Sc$_{2}$MgSe$_{4}$ (R3m) | SevenNet-l3i5 (machine-learned potential) | softest optical mode frequency at q = 0 (negative if unstable) 46.42 1/cm
Fe$_{3}$Ag$_{3}$O$_{4}$ (R-3m) | PET-OMat-S (machine-learned potential) (remark: not the ground state; without LO-TO splitting) | highest phonon wavenumber at q = 0 (without LO–TO splitting) 624 1/cm
HfTa3CN3 (Pm-3m), on the lattice of HfZr3CN3 | r2SCAN+rVV10 | DOS near E$_{F}$ (about ±0.2 eV) 0.446 states/eV per atom
In$_{4}$P$_{3}$As (P3m1) | GGA-PBEsol | average volume per atom 26 A^3/atom
InGaSe2 (R-3m) | PET-OMAD-S (machine-learned potential) | elastic stiffness constant C$_{44}$ 22.60 GPa | ν (Hill average) 0.321 | isotropic aggregate V$_{P}$ 3.532 km s⁻¹ | S-wave velocity of the polycrystalline material 1.815 km s⁻¹ | elastic Debye temperature θ$_{D}$ 214.3 K
Mo$_{4}$Ir$_{3}$Pt (Cmm2) | r2SCAN+SOC | E$_{form}$ -0.4 eV atom⁻¹
In2SeS (R3m) | GAM (remark: doubtful: it relaxed to a cell whose proportions differ from the given one's by over 8%) | E$_{form}$ -0.3 eV atom⁻¹
Sr2CaSbBr2Cl (P4/mmm) | HSE06 hybrid DFT (remark: doubtful: it includes the strain energy of another functional's geometry) | energy relative to the composition-weighted average of Sr$_{2}$CaSbBr$_{3}$ and Sr$_{2}$CaSbCl$_{3}$ in their P4/mmm forms 1.756 meV per atom
AlPt (Pmma) | WC | DOS near E$_{F}$ (about ±0.4 eV) 0.322 states/eV per atom
Na$_{3}$Ba$_{2}$CaP$_{2}$Sb (Amm2) | r2SCAN meta-GGA | static ε$_{r}$ 22
Cs$_{2}$Sr$_{2}$AsSb (P4mm) | GGA-PBEsol | average volume per atom 43 A^3/atom
Sc2SnSe (R-3m) | PET-OMat-S (machine-learned potential) | elastic stiffness constant C$_{44}$ 39.51 GPa | ν (Hill average) 0.376 | isotropic aggregate V$_{P}$ 4.189 km s⁻¹ | S-wave velocity of the polycrystalline material 1.869 km s⁻¹ | elastic Debye temperature θ$_{D}$ 222.0 K
Cu3PtGa4 (P4/mmm) | GGA-PBEsol | E$_{form}$ -0.1 eV atom⁻¹
Y4Ti4Si3Ge (I4mm) | PET-OMat-S (machine-learned potential) | softest optical mode frequency at q = 0 (negative if unstable) 99.41 1/cm
Ta$_{3}$NbNi$_{2}$ (Fmm2) | GGA-PBEsol (remark: without LO-TO splitting) | highest phonon wavenumber at q = 0 (without LO–TO splitting) 340 1/cm
Rh3Sn (Pm-3m) | GGA-PBEsol | DOS near E$_{F}$ (about ±0.2 eV) 1.075 states/eV per atom | average Fermi velocity 3.196 10⁵ m/s | Voigt–Reuss–Hill shear modulus 70.97 GPa | Young's modulus (Voigt–Reuss–Hill average) 193.2 GPa | elastic stiffness constant C$_{11}$ 271.3 GPa | elastic stiffness constant C$_{12}$ 211.7 GPa
MoCo$_{2}$ (Immm) | GGA-PBEsol | DOS near E$_{F}$ (about ±0.2 eV) 1.289 states/eV per atom | average Fermi velocity 2.787 10⁵ m/s | spin polarization near the Fermi level -31.88 % | Voigt–Reuss–Hill shear modulus 119.9 GPa | Young's modulus (Voigt–Reuss–Hill average) 313.4 GPa | max. atomic spin moment m$_{s}$ 0.539 μ_B
HfTiSnS₆ (hafnium titanium tin sulfide) (R3, rhombohedral) | vdW-DF2 (remark: doubtful: the gap is so narrow that the bands may be inverted) | conduction-band effective mass 0.84 m_0
ZrNb$_{2}$W$_{3}$ (P4/mmm) | HISS | average volume per atom 17 A^3/atom
Rh$_{2}$Al$_{2}$Sn (P-3m1), constrained to the Rh$_{2}$In$_{2}$Sn lattice | HSE06 hybrid DFT | softest optical mode frequency at q = 0 (negative if unstable) 100.2 1/cm
BaCu$_{3}$O$_{4}$ (Cmmm) | CHGNet 0.3.0 (machine-learned potential) (remark: without LO-TO splitting) | highest phonon wavenumber at q = 0 (without LO–TO splitting) 520 1/cm
PdCu$_{4}$ (I4/m), under uniaxial strain of +2.25% in the [001] direction | vdW-DF-C09 | average volume per atom 12 A^3/atom [experimental value: unstrained PdCu4 (P42/m): volume 12.44 Å³/atom (diffraction)]
2H-YCuO2 (P63/mmc), -0.5% biaxial strain in the (0001) plane | r2SCAN meta-GGA | static ε$_{r}$ 10
TaNb3AsBi3 (Pmm2) | GGA-PBEsol (remark: without LO-TO splitting) | highest phonon wavenumber at q = 0 (without LO–TO splitting) 239 1/cm